Calculated properties

Crystal; Symmetry; Case; Theory; Remark; Result; experimental value
Ti4HfN5; #71; (001) face, film thickness 22.7 Å; r²SCAN+rVV10; -; D(E) averaged from about 0.2 eV below to about 0.2 eV above EF 0.413 states/eV per atom; -
Zn2SSe; #160; (11-20) face, film thickness 5.9 Å; HSE06; -; ionization potential (IP) 6.5 eV; -
TlGeF3; -; Zn on the Tl site (Zn_Tl) in a sheet, 1 out of 4; PBEsol; doubtful; EA 4.0 eV; -
Cs2O (cesium monoxide); #166; (11-20) face, film thickness 10.7 Å; LDA; -; calculated smallest direct gap 1.280 eV; bulk Cs2O (R-3m): smallest direct gap 2.2 eV (powder, 4.2 K, optical absorption)
W3Nb; #65; (010) face, film thickness 6.8 Å; r²SCAN; -; work function φ 4.8 eV; -
LiH; Fm-3m; -; r²SCAN; -; theoretical density 0.832 g/cm^3; density 0.78 g/cm³ (relative density)
Al2NiRu; #123; (110) face, film thickness 12.6 Å; LDA (VWN); doubtful: it includes the strain energy of another functional's geometry; surface energy σ 2.3 J/m^2; -
Pb2SSe; #166; -; PBE; -; ΔEf -0.6 eV/atom; -
GaAlP2; #115; -; r²SCAN; -; energy of mixing ΔE_mix (reference states: GaP and AlP, both in space group F-43m) 3.513 meV/atom; -
thortveitite-type Cd2As2O7; C2/m; (110) surface, 10.9 Å film; PBEsol; -; ionization potential (IP) 7.3 eV; -
AlGa5N6; #146; Fe on the Ga site (Fe_Ga) (site 1 of 3), 20% Fe doping; HSE06; -; "calculated largest energy gap near the Fermi level 2.909 eV; calculated highest occupied to lowest unoccupied eigenvalue gap 2.909 eV; total spin moment per cell 5 Bohr magnetons; maximum spin magnetic moment on a single atom 4.030 Bohr magnetons"; -
Zn2SeTe; #115; Sb on the Te site (Sb_Te), 1 out of 8; PBE+D3; doubtful: it includes the strain energy of another functional's geometry; substitution energy 1.6 eV; -
Li2ClI; #166; (11-20) face, film thickness 10.0 Å; HSE06; -; ionization potential (IP) 6.5 eV; -
Sn3SeTe2; #164; P on the Se site (P_Se), biaxially strained by -0.75% in the (0001) plane ({111} in cubic notation), substituted fraction 1/4; PBEsol; -; calculated highest occupied to lowest unoccupied eigenvalue gap 0.000 eV; -
orthorhombic lanthanum orthotantalate; -; neutral O-site vacancy (V_O) (site 2 of 4), supercell size: 24 atoms; PBEsol; -; "avg. 1NN radial relaxation around the defect (+ outward, − inward) -0.054 Å; largest host-atom relaxation distance 0.113 Å"; -
GaSbP2; #46; -; PBEsol; -; volume 22 Å³ per atom; -
ZrHfAl4C5; #160; Sn on the Al site (Sn_Al) (site 1 of 4), 1 out of 12; rev-vdW-DF2; -; D(E) averaged from about 0.4 eV below to about 0.4 eV above EF 0.095 states/eV per atom; -
CuSr2O2I2; #139; -; MACE-MPA-0 (machine-learned potential); doubtful: it includes the strain energy of another functional's geometry; ΔEf -1.9 eV/atom; -
PtGe4; #125; -; PBEsol; -; volume 18 Å³ per atom; -
Pb3Se2Te; P21/m; (010) surface, 8.8 Å film; PBEsol; -; EA 3.9 eV; -
Rb2Hg7; P-3m1; Ba substituting for Rb, 25% Ba; RPBE+D3; -; D(E) averaged from about 0.4 eV below to about 0.4 eV above EF 0.421 states/eV per atom; -
FeB-type MnB; Pnma; (001) surface, 4.1 Å film; r²SCAN; doubtful: it includes the strain energy of another functional's geometry; surface energy σ 3.4 J/m^2; -
GeSb2Se2Te2; -; 2D form; PBE; doubtful; EA 4.2 eV; -
Bi2TaSbO8; Cm; -; SevenNet-0+D3(BJ) (machine-learned potential); -; volume 14 Å³ per atom; -